With r²SCAN, we obtain for the (010) Al3CoTaTi surface (No. 38) (3.7 Å film) a calculated energy band gap of 0.00 eV. Calculations on SrRuO3 (SRO) (No. 63) with PBE yield a unit-cell parameter a of 3.249 Å, a unit-cell edge length b of 10.18 Å and a unit cell dimension c of 7.483 Å. Calculations on the (010) NbTiHfN3 surface (No. 44) (4.4 Å film) with PET-OMat-S (machine-learned potential) yield a surface energy σ of 1.16 J/m². With rev-vdW-DF2, we obtain for the N_S defect in WSTe (No. 187) (1 in 8) a substitutional energy of 1.67 eV. Calculations on CrZr4N5 (No. 71) with PBEsol yield a cell volume per atom of 11.2 Å³ per atom. Calculations on Ga3Al2AsSb4 (Imm2) with PBEsol+D3 yield a calculated largest spacing between adjacent energy levels near the Fermi level of 0.542 eV and a calculated highest occupied to lowest unoccupied eigenvalue gap of 0.542 eV. Measurements on Te2GeO6 (P21/c) find a volume of 14.81 Å³/atom (293 K, diffraction). Calculations on Te2GeO6 (No. 14) with PET-OMAD-S (machine-learned potential) yield a cell volume per atom of 14.5 Å³ per atom. Calculations on a nanosheet of graphite (carbon) (No. 194) (2 layers) with rev-vdW-DF2 yield a cleaving energy of 0.40 J/m².